DFT results

Q: What does PET-MAD-S 1.6+D3(BJ) (machine-learned potential) give for FrCdCl3 (Pm-3m)?
A: The lowest optical phonon at the zone centre (negative if imaginary) is 48.99 cm⁻¹.

Q: What does PET-OMAD-S (machine-learned potential) give for In2Ga5P7 (I-4m2)?
A: The formation energy is -0.33 eV/atom.

Q: What does PBEsol give for Zn3In2Te2 (R-3m)?
A: The density of states within about 0.2 eV of the Fermi level is 0.466 states/eV per atom, the elastic constant C11 is 67.77 GPa, the elastic constant C12 is 74.98 GPa, the elastic constant C13 is 38.44 GPa, the elastic constant C33 is 73.21 GPa and the elastic constant C44 is 18.66 GPa.

Q: What does TM give for GdSiO (C2/m)?
A: The net magnetic moment is 0.00 μB/atom.

Task: estimate the r²SCAN result for InGa3NP2As (Pmm2) (-3% biaxial strain parallel to (001)).
Answer: energy relative to the unstrained cell 16.46 meV/atom and mean in-plane stress, positive in tension -4.679 GPa

Q: What does HSE06 give for K2YbCl4 (I4/mmm)?
A: The theoretical smallest direct gap is 2.519 eV.

Q: What does r²SCAN+rVV10 give for SrNiF6 (R-3m) (-3% biaxial strain parallel to (11-20))?
A: The volume is 11.4 Å³/atom.
In experiments on unstrained SrNiF6 (R-3m), the volume is 12.02 Å³/atom (diffraction).

Task: estimate the evGW0@r²SCAN result for Be2AsP7 (P1) (remark: doubtful: the step to a band edge, which was taken from another method's bands, may not hold here).
Answer: theoretical band gap 0.47 eV